DFT results

compound, space group, case, method, theoretical smallest direct gap [eV], measured
zinc blende AlSb, -, -, HSE06@PBE, 1.922, "smallest direct gap 2.22 eV (single crystal, 300 K, p-type, electroreflectance)"
K6ZnSe4, No. 186, under 1 GPa pressure, DFT (PBE), 1.752, -
Cs2HgF4, I4/mmm, -, PBE0@PBE, 6.165, -
GaAl2P3, No. 156, -, rSCAN, 2.104, -
Ge7Si, No. 156, uniaxial strain ∥ [11-20]: -2.25%, r2SCAN0, 1.559, -
2H-SiC, No. 186, from an initial WZ structure, DFT (LDA), 3.851, "SiC (cubic, F-43m): smallest direct gap 6.0 eV (300 K)"
PbSi7C8, No. 156, -, GLLB-SC, 1.042, -
BaSrTi2O6, No. 6, -, HSEsol, 3.714, "BaSrTi2O6 (alloy, Pm-3m): smallest direct gap 3.96 eV (film, optical transmittance)"
ZnSnO2, No. 99, -, PBE+D3, 1.687, -
wurtzite SnC, No. 186, -, PBE0@PBE, 2.127, -
InGaAlP3, No. 156, -, DFT (LDA), 0.960, -
SnWO5, No. 31, under 9 GPa pressure, PBE0@PBE, 3.563, -
InGaAlSb3, No. 8, -, PBE0@PBE, 1.591, -
Sn3Ge2SiN8, No. 6, uniaxial strain ∥ [100]: -0.75%, HSE06@PBE, 2.039, -
B3P2As, I-4m2, -1% uniaxial strain along [100], GW (G₀W₀@PBE), 1.783, -
PbCdSe2, P3m1, -, HSE06@PBE, 2.216, -
B2S2Te, No. 109, uniaxial strain ∥ [110]: -1.2%, hybrid DFT (HSE06), 2.658, -
GeSi5N8, No. 6, +1% isotropic strain within the (010) plane, DFT (PBE), 4.072, -
Zn3SeTe2, No. 44, -, HSEsol, 1.912, -
BeZnO2, P3m1, -1.5% uniaxial strain along [1-100], DFT (PBEsol), 2.040, -
α-quartz SiO2, -, uniaxial strain ∥ [0001]: -3.6%, HSE06@PBE, 7.894, "unstrained SiO2 (P42/mnm): optical gap 8.75 eV (single crystal, 290 K, optical absorption threshold)"
Ga4AlAsPSb3, Cm, -1.5% uniaxial strain along [001], DFT (PBE), 0.285, -
cubic WO3, -, -1% isotropic strain within the (001) plane, HSE06@PBE, 3.255, "unstrained WO3 (P21/c): smallest direct gap 3.5 eV (direct optical gap, photoelectrochemical)"
InAsO4, P3121, -, HSE03, 4.058, -